- rhombohedral Y<sub>2</sub>Co<sub>7</sub> [R-3m]: r2SCAN formation energy -0.1 eV per atom
- Na4VO4F [Cc]: PBE formation energy -2.3 eV per atom
- La2OSe2 [P-3m1]: HSE06 calculated least direct gap 2.83 eV
- rhombohedral VBr<sub>3</sub> [R-3c]: r2SCAN+U+rVV10 calculated least direct gap 0.48 eV
- tetragonal Co<sub>4</sub>H [I4/mmm]: r2SCAN volume 9 Å³ per atom
- monoclinic Li<sub>2</sub>Ba<sub>3</sub>O<sub>4</sub> [C2/c]: r2SCAN magnetic moment 0.0 μB per atom
- Ni2MnF6 [P42/mnm]: r2SCAN+U volume 12 Å³ per atom
- MnKO2 [Pmc21]: r2SCAN calculated least direct gap 2.23 eV
- CuAu-ordered GaAlAs2 [P-4m2]: HSE06 calculated band gap 1.9 eV
- ZnCr2TcO6 [R3]: r2SCAN+U calculated least direct gap 2.29 eV
- vacancy-ordered double perovskite Cs<sub>2</sub>RuBr<sub>6</sub>: r2SCAN+rVV10 calculated least direct gap 0.38 eV
- Th2Zn17-type Y<sub>2</sub>Fe<sub>17</sub>, transition: Curie: r2SCAN energy of disordered spins above the order 298 meV per spin, share of their size that disordered spins keep 93 %, change of pressure as the spins disorder -1.5 GPa
- monoclinic LiAgCoF<sub>6</sub> [Pc]: r2SCAN energy above competing phases 28 meV/atom
- tetragonal NaSrFe<sub>2</sub>O<sub>6</sub> [P4/mmm]: r2SCAN density 4.96 g/cm³, cohesive energy 4.74 eV/atom, states at Fermi level 0.261 per eV per atom
- orthorhombic AcAsTe [Pnma]: HSE06 calculated least direct gap 0.53 eV
- orthorhombic SrBiO<sub>2</sub>Cl [Cmcm]: HSE06 calculated least direct gap 4.65 eV; vs lab value: band gap = 3.5 eV (powder)
- tetragonal Cs<sub>2</sub>SnSiI<sub>6</sub> [I4/m]: r2SCAN+rVV10 formation energy -0.9 eV per atom
- orthorhombic Cs<sub>2</sub>BiCl<sub>5</sub> [Cmcm]: r2SCAN+rVV10 density 3.63 g/cm³, energy above competing phases 26 meV/atom, cohesive energy 3.18 eV/atom
- tetragonal GdPt<sub>2</sub>Ge<sub>2</sub> [P4/nmm]: r2SCAN volume 19 Å³ per atom
- tetragonal Cs<sub>2</sub>PdF<sub>5</sub> [P4/mmm]: HSE06 formation energy -2.2 eV per atom
- MnBr2 [P2/m]: r2SCAN+rVV10 calculated band gap 2.5 eV; vs lab value: MnBr2 (P-3m1): band gap = 5.1 eV (film, 2 layers, 1.7 K, scanning tunnelling spectroscopy)
- tetragonal K<sub>5</sub>Au<sub>4</sub>Se<sub>8</sub>Cl [P4/m]: r2SCAN magnetic moment 0.0 μB per atom
- hexagonal Dy<sub>3</sub>CoGaSe<sub>7</sub> [P6<sub>3</sub>]: r2SCAN (remark: 4f levels left out) calculated band gap 0.3 eV
- trigonal Ba<sub>3</sub>SrNb<sub>2</sub>O<sub>9</sub> [P321]: r2SCAN volume 16 Å³ per atom; vs lab value: Ba3SrNb2O9 (P63/mmc): volume = 16.33 Å³/atom (diffraction)
- FeVMoO7 [P-1]: r2SCAN+U density 3.63 g/cm³
- hexagonal SnMo<sub>3</sub>S<sub>3</sub> [P6<sub>3</sub>/m]: r2SCAN+rVV10 density 6.46 g/cm³, energy above competing phases 170 meV/atom, cohesive energy 4.85 eV/atom, states at Fermi level 0.51 per eV per atom
- hexagonal Rh<sub>2</sub>GaBi [P6<sub>3</sub>/mmc]: r2SCAN magnetic moment 0.0 μB per atom
- orthorhombic RbCuMn<sub>3</sub>Te<sub>4</sub> [Imm2]: r2SCAN+rVV10 volume 28 Å³ per atom
- trigonal MoHg<sub>2</sub>P<sub>2</sub>S<sub>2</sub> [P3m1]: r2SCAN volume 22 Å³ per atom
- Na2MgF4 [Cmmm]: r2SCAN volume 13 Å³ per atom
- tetragonal NpZrCN [P4/nmm]: r2SCAN volume 14 Å³ per atom
- hexagonal CaGaSn [P6<sub>3</sub>/mmc]: r2SCAN magnetic moment 0.0 μB per atom